[r2SCAN+D3(BJ)] C₁₀H₈I₂N₂Pt (space group C2/c), at 4 GPa: lattice parameter a = 16.35 Å, lattice parameter b = 9.453 Å, unit-cell parameter c = 6.713 Å, crystal density = 4.063 g cm⁻³, mean nearest-neighbor separation = 1.298 Å, d_min(N–first shell) = 1.338 Å
[DFT (r2SCAN)] CeNbO4 (space group C2/c): theoretical band-gap energy = 0.00 eV; vs experiment: band gap = 3.25 eV (monoclinic fergusonite, powder, 300 K, diffuse reflectance)
[PBEsol+D3(BJ)] ZnAl₂S₂TeSe (space group P1): reciprocal of the direction-averaged inverse hole effective mass = 0.988 m0
[mBJ] VCoNiSi₃ (space group R3m), +2.25% uniaxial strain along [1-100]: onset of the high-absorption region (α ≥ 10/μm) = 1.087 eV, spectral reflectance at 589 nm = 52.70 %, refractive index at 589 nm = 4.891, 589 nm extinction coefficient = 2.580, refractive index at 193 nm = 1.601, 193 nm extinction coefficient = 2.592
[GAM] Nb₃Hf₃GeSi₂ (space group P6̄2m), on the lattice of Zr3Hf3GeSi2: density of states within about 0.2 eV of the Fermi energy = 0.566 states/eV per atom
[DFT (LDA)] CmPt2 (space group Fd-3m), at 12 GPa (remark: without LO-TO splitting): ω_max(Γ) = 270 cm^-1
[SOGGA] BaYPdNiO5 (space group P4mm): density of states within about 0.2 eV of the Fermi energy = 0.281 states/eV per atom
[DFT (PBEsol)] Mg₂GdAg (space group I4/mmm), at 3 GPa: lattice parameter a = 4.851 Å, unit-cell parameter c = 6.896 Å, crystal density = 6.421 g cm⁻³, mean nearest-neighbor separation = 2.976 Å, d_min(Gd–first shell) = 2.976 Å, longest Gd bond length in the first coordination shell = 2.976 Å
[DFT (r2SCAN)] PbHg₂Te₃ (space group P3̄m1), at 1 GPa: dilatation ΔV/V = -1.958 %
[SevenNet-0 (machine-learned potential)] SrCoSb (space group P6₃/mmc): formation enthalpy = -0.39 eV/atom
[PET-OMat-S (machine-learned potential)] URuGa (space group P6̄2m), +1.5% uniaxial strain along [0001]: V/N = 18.2 Å³/atom
[DFT (r2SCAN)] Nb4Ga4BiSb3 (space group I4mm): formation enthalpy = -0.25 eV/atom